tetragonal ordered ZrIn0.5Al0.5 [P4/mmm], biaxially strained by -1% in the (100) plane
functional: DFT (r2SCAN)
c: 8.619 Å
theoretical density: 6.635 g cm⁻³
mean distance to the closest neighbouring atom: 2.972 Å
minimum first-shell distance around Zr: 2.948 Å
longest Zr bond length in the first coordination shell: 3.172 Å
ε⊥ (normal to the (100) plane): 0.701 %

trigonal LaYAl2In2 [P-3m1]
functional: hybrid DFT (HSE06)
remark: doubtful: it includes the strain energy of another functional's geometry
ΔHf: -0.6 eV per atom

rhombohedral LiTlO [R-3m]
functional: DFT (LDA)
ΔHf: -1.4 eV per atom

tetragonal ZrHfCN [I-4m2]
functional: DFT-PBEsol
ΔHf: -1.5 eV per atom

tetragonal MgPt5As [P4/mmm]
functional: hybrid DFT (HSE06)
ΔHf: -0.6 eV per atom

rutile tin dioxide [P42/mnm], strained +2.4% in shear between [001] and [110]
functional: PET-MAD-S 1.6+D3(BJ) (machine-learned potential)
strain energy: 2.050 meV per atom
shear stress: 2.334 GPa

cubic tantalum nitride [Pm-3m]
functional: DFT-PBEsol
average volume per atom: 12 Å³ per atom
lab value: TaN (P6/mmm): volume = 11.28 Å³/atom (diffraction)

orthorhombic NaH2I [Pmmn]
functional: DFT (r2SCAN)
remark: doubtful: two programs disagree under PBEsol
c: 10.56 Å
⟨dNN⟩ (Na site, 14-fold coordination): 3.878 Å

rock-salt NaBr [Fm-3m]
functional: PET-OMAD-S (machine-learned potential)
remark: without LO-TO splitting
ω_max(Γ): 135 cm-1
lab value: NaBr (Fm-3m): highest zone-centre phonon = 135 cm⁻¹ (film, far-infrared transmission)

SnTi3CGe3 [P3m1]
functional: DFT-PBEsol
wavenumber of the lowest-lying optical phonon at the Brillouin zone centre (negative if imaginary): -89.75 cm-1

rhombohedral WC2 [R-3m]
functional: optB88-vdW
DOS near EF (about ±0.2 eV): 0.250 states/eV per atom

tetragonal CuFeSb [P4/nmm]
functional: r2SCAN+rVV10
average volume per atom: 16 Å³ per atom